First-principles data

Ba3BN3 [Cmcm] / r2SCAN / volume 21.0 Å³ per atom
ZnAlSiAsTe₃ [#8] / HSE06 / volume 27.9 Å³ per atom
Mn₁₅FeO₃₂(NO₂) [#1] / r²SCAN+U / volume 10.8 Å³ per atom
W₂PN [#187] / r2SCAN / volume 12.2 Å³ per atom
Sc₂Mg₁₄N₃ [#164] / r2SCAN / volume 19.1 Å³ per atom
ZnGeAsP [#9] / r²SCANh / volume 21.1 Å³ per atom
HgAs₂ [#96] / r2SCAN / volume 26.4 Å³ per atom
La₄Nd₂O₉ [#12] / r2SCAN / volume 16.5 Å³ per atom
YbFe3NiSb12 [R-3] / r2SCAN / volume 22.3 Å³ per atom
Ni₂PdO₄ [#65] / r²SCAN+U / volume 10.7 Å³ per atom
NaPd₂Se₃ [#164] / r²SCAN+rVV10 / volume 22.0 Å³ per atom
Ti₅Fe₁₆Al₄Si₃ [#71] / r2SCAN / volume 11.5 Å³ per atom
CuCrS₂ (copper chromium disulfide) [#166] / r²SCAN+rVV10 / volume 18.2 Å³ per atom; vs measured: CuCrS2 (R3m): volume = 16.20 Å³/atom (4 K, diffraction)
MgCd2ZnSb4 [Pc] / r2SCAN / volume 27.9 Å³ per atom
Rb₃Mo₂N₅ [#167], non-spin-polarized / HSE06 / volume 23.0 Å³ per atom
Be₂TeSe [#122] / r2SCAN / volume 19.9 Å³ per atom
Ta₃W₄GeSi₁₃ [#5] / r²SCAN+rVV10 / volume 13.8 Å³ per atom
Ti₃NbO₇N [#8] / r2SCAN / volume 11.8 Å³ per atom
Sr₂Tl [#189] / r2SCAN / volume 40.3 Å³ per atom
MgSnN₂ (magnesium tin nitride) [#166] / r²SCAN+rVV10 / volume 11.1 Å³ per atom
TlI2 [P21/c] / r²SCAN+rVV10 / volume 42.2 Å³ per atom
PbHfO₃ (lead hafnium oxide) [#55] / r2SCAN / volume 14.1 Å³ per atom; vs measured: volume = 14.10 Å³/atom (100 K, diffraction)
ScGeSe₃ [#148] / r²SCAN+rVV10 / volume 24.8 Å³ per atom
HfTaN [#156] / r2SCAN / volume 14.3 Å³ per atom